{"compound": "NbTaHfC3(010)", "space_group": "Imm2", "system": "d_slab = 9.0 Å", "method": "PBEsol", "density of states within about 0.2 eV of the Fermi level [states/eV per atom]": 0.236}
{"compound": "Au2Nb3", "space_group": "I4/mmm", "method": "PBEsol", "volume [Å³ per atom]": 17, "expt.": "volume = 17.34 Å³/atom (diffraction)"}
{"compound": "SnGeSb2Se2Te3", "space_group": "Cm", "system": "(010) surface, 5.9 Å film", "method": "MACE-MPA-0 (machine-learned potential)", "surface energy [J/m²]": 0.1}
{"compound": "delta-TiH2(111)", "space_group": "Fm-3m", "system": "d_slab = 7.7 Å", "method": "PBE", "work function [eV]": 4.2}